Calculated properties

Q: What does PBE+D3(BJ) give for ordered Cd₀.₅Hg₀.₅BrI (No. 115) (uniaxially strained by +1% along [110])?
A: The strain energy is 0.071 meV/atom and the uniaxial normal stress (compression negative) is 0.071 GPa.

Task: estimate the MACE-MPA-0+D3(BJ) (machine-learned potential) result for HgO (P3221) (-1.5% biaxial strain in the (0001) plane).
Answer: V/N 16.6 A^3/atom
Experiment gives unstrained HgO (Imm2) a volume of 16.13 Å³/atom (diffraction).

Task: estimate the r²SCAN result for LaYO₃ (No. 156) ((101̄0)-plane biaxial strain: +4.5%).
Answer: calculated band gap 4.48 eV

Task: estimate the PBE result for an isolated sheet of MoS₂ (biaxial in-plane strain ε = -2.4%).
Answer: strain energy 18.42 meV/atom and mean normal membrane stress (tension positive) -4.381 N/m

Q: What does PBEsol give for AuGaSeTe (No. 24)?
A: The ΔHf is -0.22 eV atom⁻¹.

Q: What does LDA give for CsNaPdI₂Br₄ (No. 119)?
A: The V/N is 30.6 A^3/atom.

Task: estimate the PBE+U result for AuSbO₂ (No. 166) (using the AuAlO₂ cell parameters).
Answer: density of states within about 0.2 eV of the Fermi energy 0.446 states/eV per atom and average Fermi velocity 4.653 10⁵ m/s

Task: estimate the r²SCAN+D3(BJ) result for ordered In₀.₆₂₅Ga₀.₃₇₅Se₀.₆₂₅S₀.₃₇₅ (No. 6) (+3% biaxial strain parallel to (001), zero out-of-plane strain).
Answer: orientationally averaged effective hole mass (harmonic average) 0.274 m_e, strain energy 15.00 meV/atom and mean in-plane normal stress in the tension-positive convention 2.924 GPa

Q: What does PBE give for TiMo₆Al (No. 200) (uniaxially strained by -1.5% along [111])?
A: The a is 4.997 Å, the mass density is 8.659 g/cm^3, the mean nearest-neighbour distance is 2.567 Å, the min. Al–1NN distance is 2.780 Å, the distance from Al to its farthest first-shell neighbor is 2.808 Å and the ⟨ε⊥⟩ is 0.536 %.

Q: What does r²SCAN give for ordered AuCl₀.₅Br₀.₅ (No. 38)?
A: The calculated band gap is 0.00 eV.

Q: What does PBE+D3(BJ) give for Mo4Se3S5 (Cm) (-3.6% biaxial strain in the (100) plane, other dimensions held)?
A: The orientationally averaged effective hole mass (harmonic average) is 1.034 m_e, the strain energy is 42.46 meV/atom and the mean in-plane normal stress in the tension-positive convention is -10.93 GPa.

Q: What does PBE give for SnMgSe₂ (No. 166)?
A: The V/N is 25.1 A^3/atom.

Task: estimate the LDA result for LuLaRu₆Sn₄ (No. 191) (3 GPa).
Answer: maximum spin magnetic moment on a single atom 0.000 Bohr magnetons

Q: What does MACE-MPA-0 (machine-learned potential) give for quartz (SiO₂) (No. 154)?
A: The V/N is 13.4 A^3/atom.
In experiments on SiO2 (P3221), the volume is 12.58 Å³/atom (diffraction).

Task: estimate the EAM (force field) result for TiCoAgAl (No. 99) ((001)-plane biaxial strain: -3.6%) (remark: doubtful: it relaxed to a cell whose proportions differ from the given one's by over 8%).
Answer: softest optical mode frequency at q = 0 (negative if unstable) 83.54 cm-1

Q: What does SevenNet-l3i5 (machine-learned potential) give for ordered W₀.₆Mo₀.₄ (No. 69)?
A: The V/N is 16.1 A^3/atom.

Q: What does PBEsol give for AuSbSe₂ (No. 160)?
A: The V/N is 22.4 A^3/atom.

Task: estimate the r²SCAN result for ordered Ge₀.₃₁₂₅Si₀.₆₈₇₅ (No. 6) ((001)-plane biaxial strain: -0.5%).
Answer: distance from Ge to its farthest first-shell neighbor 2.417 Å and lattice strain Δd/d0 of the (001) planes 0.171 %

Q: What does PET-OMAD-S (machine-learned potential) give for NbWMo₂Si₈ (No. 119)?
A: The softest optical mode frequency at q = 0 (negative if unstable) is 149.9 cm-1.

Task: estimate the PBEsol result for stannite Cu₂MnSnS₄ ((110)-plane biaxial strain: +3%).
Answer: a 5.432 Å, unit-cell parameter c 11.01 Å, mass density 4.395 g/cm^3, mean nearest-neighbour distance 2.330 Å, min. S–1NN distance 2.296 Å and distance from S to its farthest first-shell neighbor 2.483 Å
Experiment gives unstrained Cu2MnSnS4 (tetragonal, I-42m) a = 5.548 Å and a density of 4.343 g/cm³ (X-ray density).

Q: What does RPBE give for B13C2 (R-3m)?
A: The density of states within about 0.4 eV of the Fermi energy is 0.209 states/eV per atom.

Q: What does PBEsol give for NbFe₂Al (No. 225) (using the VFe₂Al cell parameters)?
A: The magnetic moment is 0.00 μB/atom.

Q: What does MACE-MPA-0+D3(BJ) (machine-learned potential) give for ordered AlAs₀.₅Sb₀.₅ (No. 160) (+2.4% biaxial strain parallel to (101̄0), zero out-of-plane strain)?
A: The strain energy is 13.93 meV/atom and the mean in-plane normal stress in the tension-positive convention is 3.407 GPa.

Q: What does PBE give for CoCuAl₂ (No. 123)?
A: The ΔHf is -0.40 eV atom⁻¹.

Q: What does GLLB-SC give for 2H-WSe2 (P63/mmc) (+0.5% biaxial strain in the (0001) plane)?
A: The orientationally averaged effective hole mass (harmonic average) is 0.829 m_e.
As measured, WSe2 (2H (Bernal-stacked) bilayer, P63/mmc) has a hole mass of 0.38 m_e (few layers, 2 layers, scanning SET compressibility).

Q: What does LDA give for CdZnSSe (Cm)?
A: The calculated min. direct gap is 0.726 eV.
Experiment gives Cd0.5Zn0.5S0.5Se0.5 (wurtzite, P63mc) a band gap of 2.45 eV (film, 300 K, optical transmission).

Q: What does PBE give for ZrWMo₂N₄ (No. 164) ((112̄0)-plane biaxial strain: -0.5%)?
A: The strain energy is 1.258 meV/atom and the mean in-plane normal stress in the tension-positive convention is -3.369 GPa.

Task: estimate the PBEsol result for an isolated sheet of ReMoTe₄.
Answer: mean nearest-neighbour distance 2.680 Å, vertical distance between the top and bottom atoms 4.029 Å, a 3.356 Å, unit-cell parameter b 6.177 Å and mean bond length between the Re site and its 6 nearest neighbours 2.695 Å

Q: What does rev-vdW-DF2 give for ordered RbSnCl₁.₅I₁.₅ (No. 47)?
A: The V/N is 42.2 A^3/atom.

Task: estimate the LDA result for ordered Sn₀.₁₂₅Ge₀.₂₅Si₀.₆₂₅ (No. 156) (6 GPa).
Answer: density of states within about 0.2 eV of the Fermi energy 0.126 states/eV per atom

Q: What does PBEsol give for CuPt-ordered InAlP2 (R3m) (-1.2% biaxial strain in the (0001) plane)?
A: The lattice strain Δd/d0 of the (0001) planes is 0.718 %.

Q: What does PBEsol give for FeNiB2 (P2/c)?
A: The mass density is 7.298 g/cm^3, the mean nearest-neighbour distance is 1.926 Å, the a is 4.132 Å, the unit-cell parameter b is 4.126 Å, the unit-cell parameter c is 7.562 Å and the angle β between the conventional lattice vectors a and c is 106.0 deg.